HSE06@PBE predicts that Al6PAs3Sb2 in P3m1 (at 4 GPa) has a calculated energy gap of 1.17 eV. HSE06@PBE gives PbZn3Te4 in P3m1 a calculated energy gap of 1.41 eV. DFT (LDA) gives MoSSe in P-3m1 a calculated energy gap of 0.45 eV. Experimentally, MoSSe (P3m1) has an optical gap of 1.78 eV (film, 1 layer, 0 K, photoluminescence of the neutral exciton). AM05 predicts that SrMgTe2 in P4/mmm has a softest optical mode frequency at q = 0 (negative if unstable) of -52.88 cm^-1. HSE06@PBE gives cubic perovskite CaHfO3 in Pm-3m (at 8 GPa) a calculated direct band gap of 5.916 eV. DFT-PBEsol gives Li4BiH4 in I4/m a theoretical density of 4.095 g/cm³, a unit-cell parameter a of 7.262 Å and an average distance from the Bi site to its 4 nearest neighbors of 2.716 Å. EAM (force field) predicts that CuAl3 in Cmmm has an atomic volume of 15.5 Å³/atom. GLLB-SC gives AgGaSeS in I212121 (-1% biaxial strain in the (001) plane) a harmonic average of the effective mass of holes over crystal directions of 0.439 mₑ. DFT-PBEsol gives W3MoO12 in P4 (+1% biaxial strain in the (001) plane) an atomic volume of 13.8 Å³/atom. DFT-PBE gives LaAsP2 in C2/m ((010) plane strained biaxially by +3%) an atomic volume of 22.8 Å³/atom. DFT (r2SCAN) predicts that Pb3Ge5 in C222 has a unit-cell parameter a of 3.171 Å, a lattice parameter b of 7.093 Å, a lattice parameter c of 17.09 Å, a theoretical density of 8.510 g/cm³ and an average nearest-neighbor distance ⟨dNN⟩ of 2.750 Å. r2SCAN+rVV10 gives cubic LaAlO3 in Pm-3m ((001) plane strained biaxially by +1.6%) a calculated energy gap of 3.68 eV. In experiments on unstrained LaAlO3 (perovskite), the band gap is 5.6 eV (d-state bandgap). PET-OMAD-S (machine-learned potential) gives Cu7Zn in P2/m a compression modulus of 145 GPa. r2SCAN+rVV10 gives Sn4P3 in R-3m a calculated energy gap of 0.00 eV. DFT (LDA) gives MgZnSn2O6 in R3 a Debye temperature from elastic wave velocities of 495.6 K. r2SCAN+rVV10 predicts that rhombohedral Ba2BiTaO6 ((0001) plane strained biaxially by -1%) has a calculated energy gap of 2.83 eV. Experimentally, Ba2BiTaO6 (R-3) has a band gap of 3.2 eV (film, 40 nm, optical absorption).